Computed values

[PET-OMAD-S (machine-learned potential)] In3Al2BN6 (P3m1): lowest optical phonon at the zone centre (negative if imaginary) = -156.9 cm⁻¹
[TPSS] hexagonal AsCuF3Li4 (P6/mmm): density of states within about 0.2 eV of the Fermi level = 0.453 states/eV per atom
[HSE06] butter of antimony, 2D sheet: calculated band gap = 3.68 eV
[AM05] bcc sodium: volume = 36.7 Å³ per atom; vs experimental value: volume 37.71 Å³/atom (5 K, diffraction)
[GGA-PBEsol] rhombohedral sodium bismuth sulfide (R-3m), +0.8% biaxial strain in the (0001) plane (remark: doubtful): hole mass (harmonic mean over directions) = 0.777 m_e
[LDA] ReSSe (P-1), +1% biaxial strain in the (001) plane: electron effective mass = 0.69 electron masses
[GLLB-SC] Ga4AlP5 (Imm2): calculated band gap = 2.61 eV
[PBEsol0] monoclinic Ge2SSeSn2Te2 (Pm): calculated band gap = 1.06 eV
[Tersoff (force field)] monoclinic GeSi2 (C2/m), +2.4% uniaxial strain along [100]: volume = 21.1 Å³ per atom
[AM05] Ti4Al2CN (P-3m1), at 2.5 GPa: density of states at the Fermi level = 0.489 states/eV per atom
[r²SCAN] monoclinic Al3Au2Co2In3 (Pm), -2.4% biaxial strain in the (001) plane (remark: doubtful): density of states within about 0.2 eV of the Fermi level = 0.326 states/eV per atom
[GGA-PBE] monoclinic ordered Hf0.75Ti0.25O2 (P2/m), +1% biaxial strain in the (100) plane: lattice constant a = 4.751 Å, lattice constant b = 3.218 Å, lattice constant c = 9.720 Å, density = 7.950 g/cm³, mean distance to the nearest neighbour = 2.053 Å, shortest distance from Ti to its first shell of neighbours = 1.966 Å
[GGA-PBEsol] tetragonal ordered Si0.25Ge0.75 (P-4m2): volume = 22.2 Å³ per atom
[GGA-PBEsol] orthorhombic AsGaIn3Sb3 (Pmm2): formation energy = -0.09 eV per atom
[r²SCAN] KLaHfTiO6 (F-43m) (remark: doubtful: it includes the strain energy of another functional's geometry): formation energy = -3.45 eV per atom
[WC] tetragonal Mg2PbSr (P4/mmm): density of states within about 0.2 eV of the Fermi level = 0.517 states/eV per atom, mean Fermi velocity = 6.329 10⁵ m/s